Q: What does r2SCAN give for V_Ba⁰ in BaPdGe (P2₁3, No. 198) (Ba-rich)?
A: The unrelaxed formation energy E_f is 3.50 eV and the change in total magnetic moment is 0.0 μB.

Q: What does r2SCAN+rVV10 with HSE06 band edges give for Zr_Sc in BaSc₂Te₄ (Pnma, No. 62) (site 4c at 0.08 0.25 0.9)?
A: The donor level (+1/0) above Ev is 0.82 eV and the donor level (+1/0) below Ec is 0.22 eV.

Task: estimate the r2SCAN result for Ti₂S (Pnnm, No. 58).
Answer: mean atomic volume 14.6 Å3/atom
When it is measured, the volume is 14.72 Å³/atom (diffraction).

Q: What does r2SCAN+rVV10 give for AsSe₂(310) surface (C2/m, No. 12) (terminated by Se over Se and As, from the bulk band edges)?
A: The CBM depth below vacuum is 4.55 eV.

Q: What does HSE06 give for Ta_Li in M-LiTa₃O₈?
A: The transition level (+4/+3) above Ev is 3.98 eV, the transition level (+4/+3) below Ec is 1.00 eV, the triple donor level (+3/+2) above Ev is 4.03 eV and the triple donor level (+3/+2) below Ec is 0.95 eV.

Task: estimate the r2SCAN with HSE06 band edges result for V_Zn in AgZnPO₄ (P2₁, No. 4) (site 2a at 0.48 0.69 0.17) (remark: further charges may be stable).
Answer: number of unpaired electrons (q = -1) 1 and number of unpaired electrons (q = -2) 0.00

Task: estimate the HSE06 result for KReO₄(001) surface (I4₁/a, No. 88) (terminated by 2 O over KRe, from the bulk band edges).
Answer: CBM depth below vacuum 3.14 eV

Q: What does r2SCAN+rVV10 give for ZnSnSbP(110) surface (Cc, No. 9) (terminated by half a plane of Sb over Zn, from the bulk band edges)?
A: The CBM depth below vacuum is 4.01 eV.

Task: estimate the HSE06 result for V_Y in YBiSe₃ (P2₁/m, No. 11) (remark: further charges may be stable).
Answer: transition level (+1/-1) above Ev 0.62 eV, transition level (+1/-1) below Ec 1.30 eV, transition level (-1/-3) above Ev 0.73 eV and transition level (-1/-3) below Ec 1.19 eV

Task: estimate the HSE06 result for Hᵢ–N_O in A-La₂O₃ (remark: N_O–H_i(+5) may not be converged).
Answer: net magnetic moment of the defect with charge +5 1 μB

Task: estimate the r2SCAN result for gallium dissolved at low concentration in Ta₃Ge (I-4, No. 82) (remark: it replaces Ge; with a chemical potential of -1.24 eV for the replaced atom).
Answer: solution energy E_sol (elemental solute reference) -0.76 eV

Task: estimate the r2SCAN result for Sc₅Ga₃(10-10) surface (P6₃/mcm, No. 193) (terminated by Sc over Sc and Ga).
Answer: workfunction 3.24 eV

Task: estimate the r2SCAN result for K₄Na₂Si₆O₁₅(10-1) surface (C2/c, No. 15) (terminated by Na over O).
Answer: specific surface energy 0.65 J m-2

Task: estimate the HSE06 result for BaCu₂GeS₄(10-12) surface (P3₁21, No. 152) (terminated by CuS₂ over Ge, from the bulk band edges).
Answer: ionization potential 5.48 eV

Q: What does r2SCAN+rVV10 with HSE06 band edges give for Te_Sb in InSbS₃ (Pnma, No. 62)?
A: The number of unpaired electrons (q = +1) is 0.00, the number of unpaired electrons (q = 0) is 1 and the number of unpaired electrons (q = -1) is 0.00.

Task: estimate the r2SCAN with HSE06 band edges result for interstitial O in Ag4SiO4 (P42/n) (in equilibrium with the phases into which the crystal would decompose).
Answer: formation energy for EF in the middle of the band gap 1.25 eV